First-principles data

compound; symmetry; case; measured; functional; cell volume per atom [Å3/atom]
ordered In0.25Ga0.25Al0.5N; Cm; -; -; DFT-HSE06; 12
Bi2AlGaO6; Cm; -; -; DFT-r2SCAN; 12
orthorhombic strontium zirconium trioxide; Pnma; +2% biaxial strain in the (001) plane; unstrained SrZrO3 (Pnma): volume = 13.79 Å³/atom (diffraction); DFT-PBEsol; 14
vanadium monophosphide; P-6m2; -; VP (P63/mmc): volume = 13.62 Å³/atom (diffraction); DFT-r2SCAN; 13
Ge5SrTe6; C2/m; -; -; DFT-HSE06; 29
AlGaGe2O8Sr; P3; -; -; DFT-PBEsol; 15
lithium gold silicide (LiAu2Si); Fm-3m; -; -; HSE12s+SOC; 15
Al4As4BN; R3m; -; -; DFT-HSE06; 18
GeSc6Se3Si2; C2/m; -; -; HSEsol; 20
CaGe2PtSi; I4mm; -1.2% biaxial strain in the (110) plane; -; SCAN; 18
GeI6TlY; P312; -; -; mBEEF; 45
ordered ScW0.5Mo0.5; P4mm; -; -; r2SCAN+SOC; 20
ordered Mg0.5Hg0.5Se; P-4m2; +1.2% biaxial strain in the (001) plane; -; r2SCAN+SOC; 28
SeTe2; R3m; at 1.5 GPa; -; HSE06+D3(BJ); 27
Pt-Cu compound PtCu2; Fm-3m; -; -; DFT-HSE06; 16
Cu-Sn compound Cu4Sn; I4/m; -1.6% biaxial strain in the (001) plane; -; DFT-r2SCAN; 13
La-Fe-Bi compound La3FeBi; R3m; +2% biaxial strain in the (0001) plane; -; DFT (LDA); 28
tin lead silicide (Sn3PbSi); R3m; -; -; HSEsol; 32
AlAsB3Sb3; Amm2; at 1.5 GPa; -; DFT-PBEsol; 19
BrCdI5KSb; P1; -; -; DFT-PBEsol; 41
calcium platinum lead oxide (CaPtPb2O6); Cmmm; -; -; mBEEF; 14
hafnium selenide (HfSe); P4/nmm; -; -; rVV10; 21
B2Ga2In3N7; R3m; -; -; PET-OMAD-S (machine-learned potential); 12
Zr2AlC MAX phase; P63/mmc; -; -; DFT-r2SCAN; 17